Calculated properties

r2SCAN+D4 gives zircon-type TbVO₄ (remark: 4f levels left out) a calculated least direct gap of 3.35 eV.

r2SCAN+D3 predicts that Be (P6₃/mmc, hexagonal) has a volume of 7.7 Å³/atom. Experiment gives Be (P63/mmc) a volume of 8.11 Å³/atom (diffraction).